Compound; Space group; Method; Remark; Result; measured
CoAgF₃; R3̄c; r²SCAN+U; -; "maximum on-site magnetic moment 2.63 μB; magnetisation μ_0M 0.00 T; E(lowest non-FM order) − E(FM) -34 meV per magnetic atom"; -
PdFe₄LiO₈; C2/m; r²SCAN+U; -; "maximum on-site magnetic moment 3.95 μB; magnetisation μ_0M 0.08 T; E(lowest non-FM order) − E(FM) -240.5 meV per magnetic atom"; -
CaMnSi; P4/nmm; DFT-r2SCAN; -; "maximum on-site magnetic moment 3.75 μB; magnetisation μ_0M 0.00 T; E(lowest non-FM order) − E(FM) -297 meV per magnetic atom"; ordered moment 2.84 μB (powder, for Mn, neutron diffraction)
CrSI; P21/m; r²SCAN+rVV10; -; "maximum on-site magnetic moment 2.80 μB; magnetisation μ_0M 0.46 T; E(lowest non-FM order) − E(FM) 1 meV per magnetic atom"; -
U5BN4; I4/m; DFT-r2SCAN; the magnetic order is undecided; "maximum on-site magnetic moment 1.55 μB; magnetisation μ_0M 0.03 T; magnitude of the spin polarization at the Fermi level 5 %; E(lowest non-FM order) − E(FM) -1 meV per magnetic atom"; -
ScCrIr2B2; Cmmm; DFT-r2SCAN; -; "maximum on-site magnetic moment 1.77 μB; magnetisation μ_0M 0.00 T; magnitude of the spin polarization at the Fermi level 0.0 %; E(lowest non-FM order) − E(FM) -14 meV per magnetic atom"; -
RuFe₂Ta; F4̄3m; DFT-r2SCAN; -; "maximum on-site magnetic moment 3.17 μB; magnetisation μ_0M 1.05 T; magnitude of the spin polarization at the Fermi level 3 %; E(lowest non-FM order) − E(FM) 110 meV per magnetic atom"; -
WMnCl₅; C222₁; r²SCAN+U; -; "maximum on-site magnetic moment 4.39 μB; magnetisation μ_0M 0.00 T"; -
FeTiB₄; P6/mmm; DFT-r2SCAN; -; "maximum on-site magnetic moment 2.17 μB; magnetisation μ_0M 0.49 T; magnitude of the spin polarization at the Fermi level 77 %; E(lowest non-FM order) − E(FM) 51 meV per magnetic atom"; -
Al₂MnNiO₆; R3; r²SCAN+U; -; "maximum on-site magnetic moment 2.67 μB; E(lowest non-FM order) − E(FM) -3.4 meV per magnetic atom"; -
NiMn₂Sr₂Sb₄; P4mm; DFT-r2SCAN; -; "maximum on-site magnetic moment 4.12 μB; magnetisation μ_0M 0.00 T; magnitude of the spin polarization at the Fermi level 0.0 %; E(lowest non-FM order) − E(FM) -233.9 meV per magnetic atom"; -
MgFeMo2O8; P2; r²SCAN+U; -; "maximum on-site magnetic moment 3.41 μB; magnetisation μ_0M 0.00 T; E(lowest non-FM order) − E(FM) -2.8 meV per magnetic atom"; -
U₅CN₃; R3m; DFT-r2SCAN; the magnetic order is undecided; "maximum on-site magnetic moment 1.73 μB; magnetisation μ_0M 0.00 T; magnitude of the spin polarization at the Fermi level 0.0 %; E(lowest non-FM order) − E(FM) -4 meV per magnetic atom"; -
Cr₂Mn₃S₈; Imm2; DFT-r2SCAN; -; "maximum on-site magnetic moment 3.98 μB; magnetisation μ_0M 0.33 T; magnitude of the spin polarization at the Fermi level 5 %; E(lowest non-FM order) − E(FM) -8 meV per magnetic atom"; -
Co2V3O10; C2/m; DFT-r2SCAN; -; maximum on-site magnetic moment 0.48 μB; -
RuCoV₂; Fm3̄m; DFT (LDA); -; "maximum on-site magnetic moment 1.09 μB; magnetisation μ_0M 0.51 T; magnitude of the spin polarization at the Fermi level 28 %; E(lowest non-FM order) − E(FM) 20 meV per magnetic atom"; -
CrPbSiO₅; P1̄; r²SCAN+U; -; "maximum on-site magnetic moment 1.92 μB; magnetisation μ_0M 0.25 T; magnitude of the spin polarization at the Fermi level 100 %; E(lowest non-FM order) − E(FM) 13 meV per magnetic atom"; -
Tc₂OsSr₂NaO₉; P3̄; DFT-r2SCAN; -; "maximum on-site magnetic moment 1.47 μB; magnetisation μ_0M 0.00 T"; -
Y₃Gd₂P₄; R3̄m; r²SCAN+rVV10; -; "maximum on-site magnetic moment 7.13 μB; magnetisation μ_0M 0.00 T; magnitude of the spin polarization at the Fermi level 0.0 %; E(lowest non-FM order) − E(FM) -17 meV per magnetic atom"; -
Mg₂PuSi₂; I4/mmm; DFT-PBE; -; "maximum on-site magnetic moment 5.16 μB; magnetisation μ_0M 0.00 T; magnitude of the spin polarization at the Fermi level 0.0 %; E(lowest non-FM order) − E(FM) -9 meV per magnetic atom"; -
MnCa₄O₅; Pmmn; r²SCAN+U; -; "maximum on-site magnetic moment 4.28 μB; magnetisation μ_0M 0.00 T; E(lowest non-FM order) − E(FM) -15 meV per magnetic atom"; -
CrTiAs₂; P3̄m1; DFT-PBEsol; -; "maximum on-site magnetic moment 2.26 μB; magnetisation μ_0M 0.00 T; magnitude of the spin polarization at the Fermi level 0.0 %; E(lowest non-FM order) − E(FM) -30 meV per magnetic atom"; -
ZnVO2; R-3m; DFT-r2SCAN; -; "maximum on-site magnetic moment 2.13 μB; magnetisation μ_0M 0.00 T; E(lowest non-FM order) − E(FM) -279 meV per magnetic atom"; -
CrNbO4; I41md; DFT-r2SCAN; -; "maximum on-site magnetic moment 2.38 μB; magnetisation μ_0M 0.00 T; E(lowest non-FM order) − E(FM) -3 meV per magnetic atom"; -